First-principles data

We ran PBE on MgZnO2 [Cm, No. 8] (chemically ordered, Cm) and found that its volume is 12.3 Å³ per atom.
When HfTi2N3 [P-3m1, No. 164] is calculated with PBE (remark: doubtful: it includes the strain energy of another functional's geometry), the formation energy is -1.94 eV per atom.
When TiNbAlC [P-3m1, No. 164] (uniaxial [0001] strain of -4.5%, laterally clamped) is calculated with PBEsol, the density of states within about 0.4 eV of the Fermi level is 0.351 states/eV per atom, the energy relative to the unstrained cell is 27.95 meV/atom and the uniaxial stress, positive in tension is -14.64 GPa.
When SnGeO4 [Cmmm, No. 65] is calculated with rigid-ion Morse (force field), the bulk modulus is 247 GPa.
We ran PBE+D4 on Cd2ZnCl6 [P-3m1] (remark: doubtful) and found that its hole mass (harmonic mean over directions) is 1.660 m_e.
When MoRuN2 [Cmc2_1, No. 36] (biaxial ε∥ = +2%, (001) plane) is calculated with PBE, the longest distance from Mo to its first shell of neighbours is 2.304 Å and the strain normal to the (001) plane is -2.174 %.
When Sb [Im-3m] is calculated with PBEsol, the density of states within about 0.2 eV of the Fermi level is 0.599 states/eV per atom and the mean Fermi velocity is 14.60 10⁵ m/s.
When cubic lead difluoride is calculated with GW (G0W0 from PBE), the computed smallest direct gap is 6.521 eV. In the lab, PbF2 (Fm-3m) shows a band gap of 5.0 eV (cubic).
We ran PBEsol on a two-dimensional structure of ZnHgBr4 and found that its electron affinity is 4.76 eV.
When TaNb2P3 [Cmmm, No. 65] is calculated with MACE-MPA-0 (machine-learned potential), the lowest optical phonon at the zone centre (negative if imaginary) is -70.13 cm⁻¹.
When La4Y2O9 [R3, No. 146] is calculated with r2SCAN, the computed band gap is 4.42 eV.
When P2TeO8 [Pnnm] (started as P21/c) is calculated with MACE-MPA-0+D3(BJ) (machine-learned potential), the formation energy is -1.74 eV per atom.
When Sn2STe [Pm, No. 6] is calculated with HSEsol, the computed band gap is 0.00 eV.
We ran CHGNet 0.3.0 (machine-learned potential) on IrCu2 [P-3m1] (-1.5% biaxial strain in the (0001) plane) and found that its lowest optical phonon at the zone centre (negative if imaginary) is 71.44 cm⁻¹.
We ran PBEsol on VMgAs [C2, No. 5] (at the lattice parameters of VInAs) and found that its mean distance to the nearest neighbour is 2.588 Å and its mean distance from the Mg site to its first shell of neighbours is 3.019 Å.
When Al2NP [P3m1, No. 156] is calculated with r2SCAN, the shear modulus (Hill average) is 67.81 GPa, the Young's modulus (Hill average) is 171.7 GPa, the elastic constant C11 is 209.1 GPa, the elastic constant C12 is 75.29 GPa, the elastic constant C13 is 64.78 GPa and the elastic constant C33 is 276.9 GPa.
When In2Al2P3Bi [Pm, No. 6] is calculated with LDA (remark: without LO-TO splitting), the highest zone-center phonon is 375 cm⁻¹.
When Fe6Al2C [P4/mmm] is calculated with PBE, the magnetic moment is 1.12 μB per atom.
When Ba4SrCr5O14 [P-3m1, No. 164] is calculated with r2SCAN, the largest spin moment on one atom is 2.750 μB.
We ran PBEsol on RuPdZnPb [P4mm, No. 99] (under biaxial strain of +1.6% in the (001) plane, other dimensions fixed) and found that its lowest optical phonon at the zone centre (negative if imaginary) is 77.55 cm⁻¹.
We ran PBEsol on CdZrH6 [R-3m, No. 166] and found that its density is 5.815 g/cm³, its lattice constant a is 3.353 Å and its mean distance from the H site to its first shell of neighbours is 2.254 Å.
When In3GaP2As2 [Cm, No. 8] (biaxial ε∥ = -0.8%, (010) plane) is calculated with WC, the computed band gap is 0.19 eV.
We ran LDA on Ge3Si [P-4m2, No. 115] (biaxial ε∥ = -2%, (100) plane) (remark: without LO-TO splitting) and found that its highest zone-center phonon is 417 cm⁻¹.
We ran PBE on Hf4CN [P2/c] and found that its density is 12.69 g/cm³, its mean distance to the nearest neighbour is 2.240 Å, its lattice constant a is 5.720 Å, its lattice constant b is 6.391 Å, its lattice constant c is 5.720 Å and its β of the conventional cell is 112.2 °.
When praseodymium cuprate [I4/mmm, No. 139] (ε_[100] = -1%, uniaxial) is calculated with CHGNet 0.3.0 (machine-learned potential), the energy relative to the unstrained cell is 0.402 meV/atom and the uniaxial stress, positive in tension is -1.051 GPa.
We ran MACE-MPA-0+D3(BJ) (machine-learned potential) on InGa2AlO6 [R3, No. 146] (biaxial ε∥ = -1%, (0001) plane) and found that its energy relative to the unstrained cell is 2.721 meV/atom and its mean in-plane stress, positive in tension is -4.361 GPa.
We ran r2SCAN on H2HfWO6 [R-3, No. 148] and found that its lowest optical phonon at the zone centre (negative if imaginary) is -1528 cm⁻¹.
We ran LDA on MgY2Te4 [P-6m2, No. 187] (biaxial ε∥ = +2%, (0001) plane) (remark: doubtful: the result may have an error that comes from the set-up or the analysis) and found that its electron effective mass is 0.93 electron masses.
We ran r2SCAN on PbZnF4 [Cmc2_1, No. 36] and found that its volume is 13.9 Å³ per atom.
When willemite-II silicon nitride [I-43d, No. 220] is calculated with rSCAN (remark: doubtful: it includes the strain energy of another functional's geometry), the formation energy is -1.14 eV per atom. Measurements on Si3N4 (P63) find a formation enthalpy of -828 kJ/mol (powder, 298.15 K, fluorine combustion calorimetry).
We ran PBEsol on Al2PAs [R3m, No. 160] and found that its bulk modulus is 79 GPa.
When Ge3SiO8 [P2/m, No. 10] (ε_[001] = +1.6%, uniaxial) is calculated with GLLB-SC, the computed band gap is 3.76 eV.